crystal  symmetry  lab value  theory  computed VBM–CBM gap [eV]
ordered Cd0.25Zn0.75Se  C2, #5  Cd0.25Zn0.75Se (alloy, F-43m): band gap 2.46 eV (film, 15 K, photoluminescence)  HSE06 hybrid DFT  2.17
Mg6 Na1 S8 Tl1  Fm-3m, #225  -  HSE06 hybrid DFT  1.88
Rh2 Si2 Y1  I4/mmm, #139  -  r2SCAN meta-GGA  0.00
Na1 O12 Pb2 V3 Zn2  I41/acd, #142  -  r2SCAN+U  2.76
Ba1 O7 P2 Pd1  Pnma, #62  -  HSE06 hybrid DFT  2.66
NaBa4Ge2ON5  P-1  -  HSE06 hybrid DFT  2.79
H2 Li1 Pd1  P4/mmm, #123  -  DFT (PBEsol)  0.00
ordered Hf0.25Ti0.75O2  Cm, #8  -  HSE06+D3  3.88